Simulation summary

r²SCAN gives the (11-20) surface of MgCdTe2 in P3m1 (4.6 Å film) a mean NN distance of 2.741 Å, a slab thickness d between the centres of the outermost atoms of 2.819 Å and a closest atom–atom distance of 2.726 Å. GGA-PBEsol predicts that GeO8Sn2Zr in No. 82 has an atomic volume of 11 Å³ per atom. rev-vdW-DF2 predicts that a neutral Sb vacancy (5-fold site) in BiSbS3 in Cm (30-atom cell) (remark: doubtful) has a total magnetization of the cell of 0.002 μ_B and a max. atomic spin moment ms of 0.000 μ_B. As measured, LiGaO2 (Pna21) has a band gap of 5.6 eV (powder, optical band gap). HSE06@PBE predicts that LiGaO2 in P41212 has a calculated band gap of 4.8 eV. GGA-PBE gives Bi2CaZr in No. 166 (remark: without LO-TO splitting) a highest phonon wavenumber at q = 0 (without LO–TO splitting) of 174 cm⁻¹. PBE0@PBE predicts that tetragonal O2Zr(100) surface (thickness t = 9.0 Å) has a valence band maximum below the vacuum level of 6.6 eV. r²SCAN gives a B-on-N substitution (B_N) in CaN2 in No. 139 (1 in every 16 substituted) an a of 3.607 Å, a cell length c of 6.019 Å, a ⟨dNN⟩ at the dopant site of 1.293 Å and an atomic volume change ΔΩ/Ω0 of 2.529 %. GGA-PBE gives FeNi6(100) surface in No. 12 (thickness t = 4.1 Å) a vacuum work function of 4.7 eV. GGA-PBEsol predicts that Ag3O4(010) surface in No. 14 (thickness t = 13.8 Å) has a density of states N(E) averaged over approximately EF ± 0.2 eV of 0.577 states/eV per atom. HSE gives a two-dimensional structure of ordered Sn0.5Ge0.5Bi2Te4 in No. 12 (1-layer-thick film) an electron affinity of 4.3 eV. HSE06@PBE predicts that ordered Ge0.5Si0.5O2(100) surface in No. 31 (thickness t = 7.0 Å) has an electron affinity of 5.4 eV. PBE+D3 gives the (10-10) surface of ZnAl2 in P-3m1 (12.1 Å film) a vacuum work function of 4.2 eV. GGA-PBE predicts that CN3Ti4 in No. 166 has a density of states N(E) averaged over approximately EF ± 0.4 eV of 0.376 states/eV per atom. r²SCAN predicts that N3NbTa2(010) surface in No. 38 (thickness t = 7.3 Å) has a density of states N(E) averaged over approximately EF ± 0.2 eV of 0.489 states/eV per atom. r²SCAN gives MgO2Sn(010) surface in No. 11 (thickness t = 3.5 Å) an electron affinity of 2.7 eV. r2SCAN+D3(BJ) gives a neutral Hf interstitial (Hf_i) in ordered HfS0.5SeTe0.5 in No. 156 (24-atom host supercell, chemical potentials taken from the elemental phases) an E_form of -0.9 eV. PW91 gives a slab model of the (010) surface of ordered Sn0.5Si0.5O2 (~9 Å thick ({100} of the parent tetragonal lattice)) an electron affinity of 5.8 eV. HSE gives a Bi-on-Pb substitution (Bi_Pb) (4-fold site) in PbSSeZn in No. 156 (1 in every 8 substituted) (remark: doubtful: the step to a band edge, which was taken from another method's bands, may not hold here) a calculated energy gap between occupied and unoccupied states of 0.000 eV. r²SCAN gives ordered Hf0.5Ti0.5Si2 in No. 11 a density of states N(E) averaged over approximately EF ± 0.4 eV of 0.239 states/eV per atom. WC gives HfMoSi in Pnma a density of states N(E) averaged over approximately EF ± 0.4 eV of 0.435 states/eV per atom. PBE+D3(BJ) predicts that a two-dimensional structure of InTe in No. 160 (3 monolayers) has a mean NN distance of 2.825 Å, a thickness between the outermost atoms of 22.95 Å and an average interlayer spacing of 8.684 Å. GFN1-xTB (tight binding) gives ordered CuI0.75Br0.25 in No. 215 an incompressibility of 53 GPa. GGA-PBEsol gives Fe2O3(0001) surface in No. 167 (thickness t = 8.9 Å) a total magnetic moment per atom of 1.2 Bohr magnetons per atom. GGA-PBE predicts that a neutral S vacancy in Hf2S in P63/mmc (24-atom cell, S-rich) has an E_form of 4.1 eV. r²SCAN predicts that a Si-on-N substitution (Si_N) in gamma-BLi3N2 (1 in every 8 substituted) (remark: doubtful: it includes the strain energy of another functional's geometry) has a substitution energy E_sub of 4.8 eV. PBE+D3(BJ) predicts that a S-on-Te substitution (S_Te) (site 1 of 6) in BiSb5Te6 in No. 156 (1 in every 18 substituted) (remark: doubtful) has a substitution energy E_sub of -0.1 eV. GGA-PBE gives a neutral C vacancy defect (Vac_C) in CNNb2 in No. 156 (36-site supercell) a density of states N(E) averaged over approximately EF ± 0.4 eV of 0.576 states/eV per atom. r²SCAN gives Al2Ga4N3Sb3 in No. 6 (remark: doubtful: it includes the strain energy of another functional's geometry) an enthalpy of formation of -0.3 eV/atom. GGA-PBE predicts that a neutral Li-on-Ag antisite (8-fold site) in LiAg3O2 in Ibam (24-atom cell) has an average outward breathing displacement of the defect's nearest neighbours of -0.231 Å and a greatest distance moved by any host atom of 0.235 Å. GGA-PBEsol predicts that Cs2Te(001) surface in No. 62 (thickness t = 22.8 Å) has a γ_surf of 0.2 J/m2. When bulk Hg (β, I4/mmm) is measured, the band gap is 0 eV (a metal, no gap). DFT-LDA gives β-Hg(001) surface (thickness t = 13.3 Å) a calculated band gap of 0.0 eV. r²SCAN gives Al6NiPt3 in No. 156 a density of states N(E) averaged over approximately EF ± 0.2 eV of 0.179 states/eV per atom.